Calculated properties

Te₈S [C2] by PBE -> V/N 33.8 Å^3/atom
ordered Ba₀.₅Ca₀.₅Sb₂ [Pm], biaxial ε∥ = +0.8%, (001) plane by PET-OMat-S (machine-learned potential) -> V/N 33.3 Å^3/atom
HgMnSTe [P4/mmm], at 1.5 GPa by PBE -> V/N 23.3 Å^3/atom
PbSnAs2 [R3m], at 1 GPa by PBE+D3(BJ) -> V/N 32.5 Å^3/atom
Sn2GeC [I212121], +2.4% biaxial strain in the (001) plane by PET-OMAD-S (machine-learned potential) -> V/N 21.3 Å^3/atom
BaAl₂ZrO₆ [P4/mmm] by PBEsol -> V/N 10.4 Å^3/atom
TiCrN [Cmmm] by PBE -> V/N 11.0 Å^3/atom
Lu₂Ru₃Si₅ [Ibam] by PET-OMat-S (machine-learned potential) -> V/N 16.0 Å^3/atom [measured: Lu2Ru3Si5 (P4/mnc): volume 15.69 Å³/atom (diffraction)]